{"formula": "ordered Ba0.5Ca0.5NbO3", "sg": "P4/mmm", "case": "-4.5% (001) biaxial strain, out-of-plane dimension fixed", "xc": "DFT (PBEsol)", "strain energy per atom [meV per atom]": 90.43, "avg. in-plane stress (+ = tension) [GPa]": -27.70}
{"formula": "GaBNAs", "sg": "R3m", "case": "at 2 GPa", "xc": "DFT (r2SCAN)", "lattice parameter a [angstrom]": 3.001, "c [angstrom]": 40.30, "mass per unit volume [g/cm^3]": 5.373, "mean nearest-neighbour (NN) spacing [angstrom]": 1.905, "average distance from the Ga site to its first coordination shell [angstrom]": 1.919}
{"formula": "ordered Cd0.5Zn0.5S0.5Se0.5", "sg": "P3m1", "xc": "HSE06@PBE", "theoretical band-gap energy [eV]": 1.55, "observed": "Cd0.5Zn0.5S0.5Se0.5 (wurtzite, P63mc): band gap = 2.45 eV (film, 300 K, optical transmission)"}
{"formula": "WSeTe", "sg": "P6_3mc", "case": "-1.5% equibiaxial strain in (0001)", "xc": "PBE+D3(BJ)", "low-frequency dielectric constant": 15.9}
{"formula": "ordered Sn0.1Si0.9", "sg": "I-4m2", "xc": "DFT (r2SCAN)", "remark": "doubtful: it includes the strain energy of another functional's geometry", "heat of formation [eV atom⁻¹]": 0.06}
{"formula": "HfNiSi4", "sg": "P2/c", "case": "at a pressure of 3 GPa", "xc": "DFT (PBEsol)", "lattice parameter a [angstrom]": 5.693, "lattice parameter b [angstrom]": 4.815, "c [angstrom]": 6.228, "mass per unit volume [g/cm^3]": 6.811, "mean nearest-neighbour (NN) spacing [angstrom]": 2.376, "shortest Ni nearest-neighbour distance [angstrom]": 2.287}
{"formula": "B1 PbSe", "case": "-2% equibiaxial strain in (001)", "xc": "DFT (PBEsol)", "strain energy per atom [meV per atom]": 11.40, "avg. in-plane stress (+ = tension) [GPa]": -3.345}
{"formula": "Sc3Y3AlN7", "sg": "Cm", "xc": "DFT (r2SCAN)", "⟨d⟩ from the Y site to its 6 NNs [angstrom]": 2.384}
{"formula": "C", "sg": "R-3m", "case": "+2% equibiaxial strain in (0001)", "xc": "rev-vdW-DF2", "strain energy per atom [meV per atom]": 25.17, "avg. in-plane stress (+ = tension) [GPa]": 22.02}
{"formula": "hexagonal CsCdBr3", "case": "uniaxial [0001] strain of +1%", "xc": "DFT (PBEsol)", "conduction-band effective mass [m_e]": 0.31}
{"formula": "ZnNi2O4 spinel", "case": "spin polarization neglected", "xc": "revPBE", "remark": "doubtful: it includes the strain energy of another functional's geometry", "total energy minus that of the run with ferromagnetic starting moments [meV per Ni atom]": 138.8}
{"formula": "GeS", "sg": "Pnma", "case": "lattice fixed to that of GeSe", "xc": "hybrid DFT (HSE06)", "theoretical smallest valence-to-conduction band gap at the same k-point [eV]": 2.236, "observed": "unstrained GeS (Pnma): smallest direct gap = 1.59 eV (single crystal, 295 K, photoreflectance)"}
{"formula": "Cs2TaPAs", "sg": "Immm", "xc": "SevenNet-l3i5 (machine-learned potential)", "remark": "doubtful: it relaxed to a cell whose proportions differ from the given one's by over 8%", "lowest optical-branch frequency at the BZ center (negative for an imaginary mode) [cm-1]": -40.13}
{"formula": "MnFe2Pd4Ni5", "sg": "P4mm", "case": "-3.6% (110) biaxial strain, out-of-plane dimension fixed", "xc": "PET-OMat-S (machine-learned potential)", "strain energy per atom [meV per atom]": 36.39, "avg. in-plane stress (+ = tension) [GPa]": -14.87}
{"formula": "PbZrO2Se", "sg": "P4mm", "case": "+2% equibiaxial strain in (100)", "xc": "PET-OMAD-S (machine-learned potential)", "volume [Å³/atom]": 19.6}
{"formula": "zinc-blende ScN", "sg": "F-43m", "xc": "DFT (PBEsol)", "average high-frequency dielectric constant": 6.707, "orientationally averaged refractive index in the long-wavelength limit": 2.590, "extraordinary minus ordinary refractive index": 0.000, "observed": "ScN (Fm-3m): electronic permittivity = 8.3 (film, spectroscopic ellipsometry), refractive index = 2.46"}